Calculated properties

GGA-PBE run on Pd₆Ge₂Si (space group P6̄2c, hexagonal) finished: volume = 15.1 Å³/atom
GGA-PBE run on Ru₂CTe (space group Pmn2₁, orthorhombic), +1.6% biaxial strain parallel to (001) finished: volume = 15.8 Å³/atom
PET-OMAD-S+D3(BJ) (machine-learned potential) run on Sb4Al2P3As3 (space group P3m1), at 4 GPa finished: volume = 23.7 Å³/atom
LDA+U run on HfTiO4 (space group I-4m2), -1% biaxial strain in the (001) plane finished: volume = 12.3 Å³/atom
rev-vdW-DF2 run on titanium tetrachloride (TiCl₄) (space group P2/c, monoclinic), -2.4% biaxial strain parallel to (001) finished: volume = 24.1 Å³/atom; vs expt.: unstrained TiCl4 (P21/c): volume 29.62 Å³/atom (150 K, diffraction)
PBE+U run on Ag₂Co₂O₃ (space group P2₁/c, monoclinic) finished: volume = 13.5 Å³/atom
RPBE run on AuCuSn2 (space group R3), +2% biaxial strain in the (0001) plane finished: volume = 23.3 Å³/atom
r²SCAN run on TaWSi₂C₄ (space group P3m1, trigonal) finished: volume = 11.9 Å³/atom
GGA-PBEsol run on HfNbSi₂ (space group R3̄m, rhombohedral) finished: volume = 17.5 Å³/atom
GGA-PBEsol run on H2HgGeO4 (space group Pmc21) finished: volume = 9.7 Å³/atom
r²SCAN+rVV10 run on ordered In₀.₅Ga₀.₅N (space group P3m1, trigonal) finished: volume = 13.4 Å³/atom
GGA-PBEsol run on cinnabar CdTe (space group P3121) finished: volume = 30.1 Å³/atom; vs expt.: CdTe (F-43m): volume 34.01 Å³/atom (diffraction)